First-principles data

## Ga₄GeS₄ (I4̄, no. 82)
HSE06 hybrid DFT results
calculated band gap: 2.85 eV

## HfNF (P2₁/c, no. 14)
an optimally tuned hybrid with spin-orbit coupling results
calculated band gap: 3.99 eV

## TmAgGe₂S₄ (Cm, no. 8)
HSE06 hybrid DFT results
remark: 4f levels left out
calculated band gap: 0.99 eV

## cotunnite-type SrH₂
G0W0 with spin-orbit coupling results
calculated band gap: 5.33 eV

## MgAuO2 (R-3m)
r2SCAN meta-GGA results
calculated band gap: 0.00 eV

## NbGaSr₂O₆ (I4/m, no. 87)
HSE06 hybrid DFT results
calculated band gap: 5.06 eV
measured: band gap = 3.8 eV (powder, diffuse reflectance)

## AgScS2 (P-421m)
DD-r2SCANH with spin-orbit coupling results
calculated band gap: 1.61 eV

## AlNaSe₂ (I4/mcm, no. 140)
GW (G0W0 from r2SCAN) results
calculated band gap: 4.00 eV

## Y4Ag3Si (P4/mmm)
r2SCAN meta-GGA results
calculated band gap: 0.00 eV

## BaLiCl₃ (Pm3̄m, no. 221)
r2SCAN+rVV10 results
calculated band gap: 4.75 eV

## CoSb3 (Im-3)
HSE06 hybrid DFT results
calculated band gap: 0.79 eV
measured: band gap = 0.23 eV (skutterudite)

## PbGeO₃ (R3̄, no. 148)
r2SCAN meta-GGA results
calculated band gap: 3.55 eV
measured: PbGeO3 (phase not stated): optical gap = 3.94 eV (powder, nanostructure, flower-like microstructures of nanorods 100-300 nm wide, optical absorption edge)

## YPS (Pnma)
r2SCAN meta-GGA results
calculated band gap: 0.52 eV

## Nb₂Sn₃CdBa₆O₁₈ (I4/m, no. 87)
HSE06 hybrid DFT results
calculated band gap: 3.16 eV

## KCaIBr2 (Cmcm)
DD-RSH-CAM with spin-orbit coupling results
calculated band gap: 6.18 eV

## Zn₂NaKP₂ (Pmma, no. 51)
HSE06 hybrid DFT results
calculated band gap: 1.62 eV

## Ac₄O₅Te (P3̄m1, no. 164)
HSE06 hybrid DFT results
calculated band gap: 1.92 eV

## CdCu₂SiS₄ (Pmn2₁, no. 31)
HSE06 hybrid DFT results
calculated band gap: 2.33 eV
measured: band gap = 2.45 eV (wurtz-stannite, 300 K, indirect)

## BiAuCs₂ (Cmcm, no. 63)
HSE06 hybrid DFT results
calculated band gap: 1.51 eV

## BiCaNaSe₃ (Cm, no. 8)
HSE06 hybrid DFT results
calculated band gap: 1.79 eV

## MgLi₄P₂ (R3m, no. 160)
HSE06 hybrid DFT results
calculated band gap: 1.98 eV

## WI₄Cl₂ (P1̄, no. 2)
HSE06 hybrid DFT results
calculated band gap: 0.30 eV

## La₅NS₄ (R3̄m, no. 166)
r2SCAN meta-GGA results
calculated band gap: 0.00 eV

## ScBaRbBr₆ (P2₁, no. 4)
HSE06 hybrid DFT results
calculated band gap: 4.67 eV

## CsWO3F (Pmn21)
r2SCAN meta-GGA results
calculated band gap: 2.33 eV

## SnLiN (R3̄m, no. 166)
HSE06 hybrid DFT results
calculated band gap: 1.52 eV

## HgLuRbSe₃ (Cmcm, no. 63)
r2SCAN+rVV10 results
calculated band gap: 1.72 eV

## CaBr₂ (Pnma, no. 62)
HSE06 hybrid DFT results
calculated band gap: 4.95 eV

## AlScCO (R3̄m, no. 166)
optB86b-vdW results
calculated band gap: 0.39 eV

## InAuMg (F4̄3m, no. 216)
DFT (PBE) results
calculated band gap: 0.00 eV

## InPS₄ (I4̄, no. 82)
HSE06 hybrid DFT results
calculated band gap: 3.32 eV
measured: band gap = 3.44 eV

## ZrYSb (I4/mmm, no. 139)
r2SCAN meta-GGA results
calculated band gap: 0.00 eV